DFT results

orthorhombic HfMg5 in No. 65 / PBEsol / cell volume per atom: 22 Å³ per atom
monoclinic W2MoS6 in No. 8 / rVV10 / cell volume per atom: 19 Å³ per atom
orthorhombic TiZr2Pt in No. 40 / HISS / cell volume per atom: 19 Å³ per atom
orthorhombic InAlPAs in No. 25 / r2SCAN / cell volume per atom: 24 Å³ per atom
rhombohedral FrRb2Ag3As2 in No. 166 / HSE06 / cell volume per atom: 32 Å³ per atom
tetragonal SrAg2Te2 in No. 139 / PBEsol / cell volume per atom: 26 Å³ per atom
tetragonal InAlP2 in No. 122, (001) in-plane biaxial strain of +3% / HSE06 / cell volume per atom: 23 Å³ per atom
trigonal MgCd3S3Se in No. 156 / optB88-vdW / cell volume per atom: 26 Å³ per atom
tetragonal BeCu2Br4 in No. 121 / GFN1-xTB (tight binding) / cell volume per atom: 25 Å³ per atom
D022 TaPd3 in No. 139 / LDA / cell volume per atom: 15 Å³ per atom; vs measured: volume 15.01 Å³/atom (diffraction)
orthorhombic Ga2AlN2P in No. 44 / r²SCAN+D4 / cell volume per atom: 14 Å³ per atom
monoclinic PbMg3Zn2Se6 in No. 8 / HSE06 / cell volume per atom: 25 Å³ per atom